Task: estimate the SevenNet-0 (machine-learned potential) result for Ba4CdO5 (space group I4/mmm, no. 139).
Answer: elastic tensor component C44 26.88 GPa

Task: estimate the PBE result for MoSiC2 (space group P3m1, no. 156) ((0001) plane strained biaxially by +2.4%, remaining dimensions unchanged).
Answer: minimum optical phonon frequency ω_min at the Γ point (imaginary modes negative) 163.9 1/cm

Q: What does PBE+U give for NaCu2CrF7 (space group C2/c, no. 15)?
A: The cell parameter a is 12.56 Å, the b-axis length is 7.385 Å, the c-axis lattice parameter is 7.240 Å and the β (conventional cell) is 121.9 degrees.

Task: estimate the PET-OMat-S (machine-learned potential) result for rock salt NaCl (space group Fm-3m, no. 225) (at 3 GPa).
Answer: atomic volume 20.9 Å^3/atom
Experimentally, NaCl (Fm-3m) at ambient pressure has a volume of 21.99 Å³/atom (293 K, diffraction).

Q: What does PET-OMat-S (machine-learned potential) give for Zr3Si3P8 (space group P-6, no. 174) (at 5 GPa)?
A: The atomic volume is 18.2 Å^3/atom.

Q: What does PBE give for Ta2WCN2 (space group Amm2, no. 38) (+0.8% (100) biaxial strain)?
A: The atomic volume is 11.0 Å^3/atom.

Q: What does PW91 give for TiBiAl2O6 (space group R3, no. 146)?
A: The maximum site-projected spin moment is 0.745 Bohr magnetons.

Task: estimate the MS2 result for MnMoN2 (space group P-6m2, no. 187) (remark: not the ground state).
Answer: net magnetization 0.76 Bohr magnetons per atom